1. half-Heusler SnNiTi (F-43m): BEEF-vdW isotropic shear modulus 65.0 GPa, E (polycrystalline average) 165 GPa, orientation-averaged Poisson's ratio 0.269, elastic modulus C11 209 GPa, elastic modulus C12 73.7 GPa, elastic modulus C13 73.7 GPa; vs experiment: shear modulus = 67.5 GPa (half-Heusler, isotropic polycrystal, printed as c44, RUS), Young's modulus = 171.6 GPa (half-Heusler, polycrystal, hot-pressed, RUS), Poisson's ratio = 0.271 (half-Heusler, polycrystal, hot-pressed)
2. witherite (BaCO3): DFT-r2SCAN formation energy from the elements -2.4 eV atom⁻¹; vs experiment: formation enthalpy = -2.527 eV/atom (witherite, 298 K)
3. Ba3InS4Cl (I4/mcm): revPBE+D3 formation energy from the elements -1.9 eV atom⁻¹
4. Ce3Pd3Bi4 (I-43d): B3LYP theoretical energy gap 0.0 eV
5. MgCu2-type Al2La: optB88-vdW B0 67 GPa; vs experiment: bulk modulus = 69 GPa
6. FeLa4Sb2S10 (Pbcm): r2SCANh theoretical direct band gap 1.61 eV
7. Hg3AsS4Br (P63mc), on the r2SCAN structure: r2SCAN with independent particles and HSE06's gap, where absorption reaches 1 per μm (remark: by direct transitions alone, 0.25 eV above the indirect gap) theoretical optical bandgap 2.62 eV; vs experiment: optical gap = 2.43 eV (taken as an indirect gap, at room temperature, from a Tauc plot of absorption, on a single crystal)
8. Fe4CaSb12 skutterudite: PBE+D3 volume 22 A^3/atom
9. BiAgP2Se6 (R-3): vdW-DF-cx formation energy from the elements -0.2 eV atom⁻¹
10. naquite (FeSi), at the r2SCAN geometry: r2SCAN with its own U and V (remark: with U alone) theoretical energy gap 0.0 eV; vs experiment: band gap = 0.05 eV (B20, at low temperature, approximate)
11. orthorhombic perovskite ScSmO3: HSE06+D3 B0 187 GPa
12. HoPt3 (Pm-3m): B3LYP volume 18 A^3/atom; vs experiment: volume = 16.71 Å³/atom (diffraction)
13. LBO (LiB3O5) (Pna2_1): r2SCAN+D4 volume 9 A^3/atom; vs experiment: volume = 8.98 Å³/atom (123 K, diffraction)
14. Al2Yb (Fd-3m): r2SCAN0 volume 21 A^3/atom
15. cubic Laves phase Rh2Ho: vdW-DF-cx formation energy from the elements -0.8 eV atom⁻¹
16. CdP4 (P2_1/c): DFT-PBEsol a-axis lattice constant 5.224 Å, lattice parameter b 5.119 Å, lattice constant c 7.601 Å; vs experiment: a = 5.27, b = 5.19, c = 7.66 Å (X-ray diffraction, on the paper's own axes)
17. B2 CsCl: revPBE+D3 (remark: without LO-TO splitting) ω_max(Γ) 80 cm⁻¹; vs experiment: CsCl (Pm-3m): highest zone-centre phonon = 101 cm⁻¹ (film, far-infrared transmission)
18. cubic SnNb3: B3LYP a-axis lattice constant 5.341 Å; vs experiment: a = 5.289 Å (Cr3Si type, 75.1 at.% Nb)
19. L12 Al3Sc: DFT-PBEsol a-axis lattice constant 4.073 Å; vs experiment: a = 4.1 Å (Cu3Au type)
20. wurtzite GaN (P63mc): PBE0 volume 11 A^3/atom; vs experiment: volume = 11.52 Å³/atom (diffraction)
21. alpha′-V2NaO5: r2SCAN+D4 formation energy from the elements -2.6 eV atom⁻¹
22. Al2Li3 (R-3m): PBE0 a-axis lattice constant 4.430 Å, lattice constant c 14.171 Å; vs experiment: a = 4.482, c = 14.18 Å (powder X-ray diffraction)
23. ScNdO3 (Pnma): LAK a-axis lattice constant 5.838 Å, lattice parameter b 8.092 Å, lattice constant c 5.622 Å; vs experiment: a = 5.776, b = 8.003, c = 5.576 Å (orthorhombic perovskite, Pnma setting, powder X-ray diffraction, on the paper's own axes)
24. B19 PdTi (Pmma): OFR2 a-axis lattice constant 4.547 Å, lattice parameter b 2.761 Å, lattice constant c 4.841 Å; vs experiment: a = 4.56 Å (powder, X-ray diffraction, on the paper's own axes)
25. EuLi2GeS4 (I-42m): r2SCAN+D4 spin magnetic moment of Eu 6.87 μ_B
26. ferroelectric TaLiO3: r2SCAN+D3 formation energy from the elements -3.0 eV atom⁻¹; vs experiment: formation enthalpy = -1416 kJ/mol (rhombohedral, powder, 298 K, oxide melt solution calorimetry with thermochemical cycle)
27. stage-1 RbC8: DFT-r2SCAN formation energy from the elements -0.1 eV atom⁻¹; vs experiment: formation enthalpy = -11.6 kcal/mol (298 K)
28. InTlP2Se6 (P-1): revPBE+D3 (remark: D3 may have made this false) formation energy from the elements -0.3 eV atom⁻¹
29. CsMnBr3 (P63/mmc): DFT-r2SCAN a-axis lattice constant 7.688 Å, lattice constant c 6.473 Å; vs experiment: a = 7.618 Å (CsNiCl3 type)
30. rock salt YN: revPBE+D3 volume 14 A^3/atom; vs experiment: volume = 14.65 Å³/atom (diffraction)
31. spinel CdCr2Se4 (Fd-3m): SCAN magnetic moment per atom 0.9 μB/atom; vs experiment: saturation moment per atom = 0.803 μB (spinel)
32. Mg2GeSe4 (Pnma): BLYP volume 26 A^3/atom